* MgHg3S2Te2 (Amm2): mBJ computed band gap 0.59 eV
* CdHgS2 (P-4m2), (1,1) superlattice: HSE06 computed band gap 1.23 eV
* half-Heusler TiPtGe (F-43m), -3% biaxial strain in the (110) plane: N12-SX computed band gap 1.55 eV
* L12 Fe3Ga (Pm-3m), biaxial ε_∥ = -2%, (001) plane: r2SCAN computed band gap 0.00 eV
* ilmenite-type MgGeO3, uniaxial strain ∥ [0001]: -2%: LDA (VWN) computed band gap 4.04 eV; vs experimental value: unstrained MgGeO3 (Pbca): optical gap 5.68 eV (polycrystal, 295 K, diffuse reflectance)
* BaPd2Sn (C2/m): optB88-vdW computed band gap 0.00 eV
* BaMg2Cu2 (I4/mmm), -1.5% uniaxial strain along [001]: PBEsol computed band gap 0.00 eV
* ZnRhF6 (R-3), +2.4% equibiaxial strain in (0001), other strain components zero: HISS computed band gap 3.49 eV
* Rb2Sb2STe2Se (P1): r2SCAN computed band gap 1.46 eV
* Cs2YbCl4 (I4/mmm), at p = 4.5 GPa: r2SCAN computed band gap 0.93 eV
* TaAgPtPd (I-4m2): LDA computed band gap 0.00 eV
* Na2InScS4 (P-3m1): HSE06 computed band gap 2.84 eV
* V4Pt (C2/m): HSE06 computed band gap 0.00 eV
* cristobalite-type AlPO4 (I-4), +2.25% uniaxial strain along [100]: LDA computed band gap 5.51 eV; vs experimental value: unstrained AlPO4 (phase not stated): optical gap 8.1 eV
* wolframite-type NiMoO4, +2% equibiaxial strain in (010), other strain components zero: HSE06 (remark: not the ground state) computed band gap 3.21 eV; vs experimental value: unstrained NiMoO4 (P2/c): band gap 1.7 eV (polycrystal, 295 K, optical reflectance edge)
* Sr2Sb2O7 (Imma), -2.4% biaxial strain in the (001) plane, other dimensions held: optB86b-vdW computed band gap 2.04 eV; vs experimental value: unstrained Sr2Sb2O7 (Imma): band gap 3.86 eV
* CdCo2P2 (I4/mmm), biaxial ε_∥ = +1.5%, (100) plane: PBEsol+DMFT computed band gap 0.00 eV
* BaSrAgBi (F-43m), keeping the BaCaAgBi lattice: PBEsol computed band gap 0.00 eV
* MoZn2Ga (P4/mmm): LDA computed band gap 0.00 eV
* YZrIn (I4mm): HSE06 computed band gap 0.00 eV
* ScTaO4 (I41md): HSE06 computed band gap 4.81 eV
* Rh2In3 (P-3m1), uniaxial strain ∥ [0001]: -1.6%: SCAN computed band gap 0.00 eV
* Mg4STe3 (R3m): HSEsol computed band gap 2.61 eV
* TaZrSi (Fmmm): HSE06 computed band gap 0.00 eV
* InGaS3 (Cmc2_1), -3% strain along the [100] axis, no transverse cell relaxation: PBE0-1/3 computed band gap 4.20 eV; vs experimental value: unstrained InGaS3 (P61): band gap 2.73 eV (imaging spectroscopic ellipsometry)
* Au2In2B (Immm): r2SCAN computed band gap 0.00 eV
* Ca3N2 (P-3m1): GW (G0W0 from r2SCAN) computed band gap 2.71 eV; vs experimental value: Ca3N2 (α, anti-bixbyite, Ia-3): band gap 1.55 eV
* PbSn2ZnS4 (Cm): PBEsol0+SOC computed band gap 1.92 eV
* Z-phase TaCrN (P4/nmm), biaxial ε_∥ = +0.5%, (100) plane: rev-vdW-DF2 computed band gap 0.00 eV
* α-GeTe (R3m), biaxial ε_∥ = -0.5%, (0001) plane: DD-r2SCANH computed band gap 0.65 eV; vs experimental value: unstrained GeTe (R3m): optical gap 0.8 eV (crystalline, approximate absorption edge, probably Burstein-shifted above the true gap)
* NbAl (Pnma): HSE06 computed band gap 0.00 eV
* KRuO3 (P4/mmm): PBEsol computed band gap 0.00 eV